According to r²SCAN, ordered Si₂.₅Ge₀.₅C₂ in Imm2 (-3% uniaxial deformation along [010], cell otherwise fixed) has a mean distance to the nearest neighbour of 1.920 Å, a shortest distance from Si to its first shell of neighbours of 1.870 Å and a longest distance from Si to its first shell of neighbours of 1.924 Å.
According to PBE, an isolated sheet of MnI₂ (manganese(II) iodide) (in the CrI₂ lattice) has an ionization energy of 5.3 eV.
According to PBE, TaNbSe5 in Cmcm (at 3 GPa) has a theoretical band gap of 0.0 eV.
According to PBEsol, Ru₂SrPbO₆ in Fm3̄m (remark: doubtful: the k-mesh, or the interpolation on it, may be too coarse) has a magnetic moment of 0.3 μB per atom.
According to PBE, Al₂Ni₂Hf in Pbcm has a magnetic moment of 0.0 μB per atom.
According to SevenNet-0 (machine-learned potential), ordered Ba₀.₅Ca₀.₅FCl in P4mm (remark: without LO-TO splitting) has a highest zone-center phonon of 290 cm⁻¹.
At the PET-OMat-S (machine-learned potential) level, CoMgO₂ in R3̄m shows an elastic constant C44 of 95.52 GPa, a Poisson's ratio (Hill average) of 0.214, a longitudinal speed of sound in a polycrystal of 7.546 km/s, a transverse speed of sound in a polycrystal of 4.552 km/s and an elastic Debye temperature of 703.1 K.
At the PBE+D3(BJ) level, W4S7Se in P3m1 (remark: without LO-TO splitting) shows a highest zone-center phonon of 435 cm⁻¹.
At the RPBE level, Ga₂YLaO₆ in P4/mmm shows an electron effective mass of 0.63 electron masses.
According to HSE06, cubic barium titanate has a theoretical band gap of 3.2 eV. Measurements on it find a band gap of 3.41 eV (thermal gap from high-temperature equilibrium conductivity (above 600 C), conductivity minimum vs PO2).
According to PBE, SnBi₂NiO₆ in R3 (remark: doubtful: it includes the strain energy of another functional's geometry) has a formation energy of -1.2 eV per atom.
At the PBE0 level, antifluorite lithium telluride shows a theoretical smallest direct gap of 4.455 eV.
According to r²SCAN, RuNbSr₂O₆ in I4/m has a density of states within about 0.2 eV of the Fermi level of 0.297 states/eV per atom, a spin polarisation near the Fermi level of -99.79 % and a largest spin moment on one atom of 0.804 μB.
At the PET-OMAD-S (machine-learned potential) level, Sc₃Y₂N₅ in R3̄m shows an elastic constant C44 of 143.3 GPa.
At the PBE level, gray selenium (remark: doubtful: it includes the strain energy of another functional's geometry) shows an energy relative to the P3221 structure of -0.01 meV/atom.
At the LDA level, ordered Hf₀.₇₅Ti₀.₂₅O₂ in P4̄3m shows a theoretical smallest direct gap of 3.445 eV.
At the PBE level, Co6BP in C2 shows a magnetic moment of 0.8 μB per atom.
According to optB88-vdW, InLiH2F2 in R3m (at 6 GPa) has a theoretical smallest direct gap of 2.895 eV.
At the PBE+D3(BJ) level, Ge₃C₅ in P4̄3m (remark: doubtful: it includes the strain energy of another functional's geometry) shows a formation energy of 0.7 eV per atom.
According to LDA, ZnO (zinc oxide) in P6₃/mmc has an energy relative to the zinc blende structure of 279.8 meV/atom.
At the r²SCAN level, ordered In₀.₆₂₅Ga₀.₃₇₅P₀.₃₇₅Sb₀.₆₂₅ in Pm shows a formation energy of -0.2 eV per atom.
According to PBE, delta-hafnium nitride has a lattice constant a of 4.534 Å, a density of 13.71 g/cm³, a mean distance to the nearest neighbour of 2.267 Å, a shortest distance from Hf to its first shell of neighbours of 2.267 Å and a longest distance from Hf to its first shell of neighbours of 2.267 Å. As measured, HfN (Fm-3m) has a = 4.525 Å (rock-salt) and a density of 13.6 g/cm³ (NaCl type).
According to revPBE+SOC, Si₃Ge₂Sn in P3m1 has a theoretical band gap of 0.0 eV.
According to PBEsol, hexagonal lanthanum oxysulfide has a theoretical smallest direct gap of 3.071 eV.
According to PBE, YbNbO₄ (ytterbium niobate) in Cmmm has a density of 7.017 g/cm³, a mean distance to the nearest neighbour of 2.026 Å, a lattice constant a of 6.865 Å, a lattice constant b of 7.074 Å, a lattice constant c of 3.215 Å and a mean distance from the Yb site to its 6 nearest neighbours of 2.209 Å.
At the PBEsol level, NiZrHf₂Si₄ in Pm shows a volume of 16 Å³ per atom.
According to PBE+D3(BJ), TiCl₂ (titanium dichloride) in P3̄m1 (remark: doubtful) has a largest spin moment on one atom of 0.133 μB.
According to PBE+D3(BJ), BiSb₃SeTe₅ in R3m (ε_[11̄00] = +1.5%, uniaxial) has an energy relative to the unstrained cell of 1.115 meV/atom and a uniaxial stress, positive in tension of 0.764 GPa.
According to PBE0@PBE, cubic perovskite CsCdF3 in Pm-3m (-2% uniaxial strain along [110]) has a theoretical band gap of 6.1 eV.
According to r²SCAN, GaLaGe in I4₁md has a density of 6.646 g/cm³, a mean distance to the nearest neighbour of 2.707 Å, a lattice constant a of 4.403 Å, a lattice constant c of 14.50 Å and a mean distance from the Ga site to its 3 nearest neighbours of 2.480 Å. As measured, GaLaGe (I41md) has a = 4.354, c = 14.581 Å (LaPtSi-type tetragonal, 300 K, powder XRD).
At the optB88-vdW level, NiCoRuSi₆ in P3m1 (applied [112̄0]–[0001] shear of +1.5%) shows a theoretical band gap of 0.0 eV.
According to GW (G0W0@PBE), CuAgO in Cmcm (under biaxial strain of +3% in the (100) plane) has a theoretical smallest direct gap of 1.775 eV.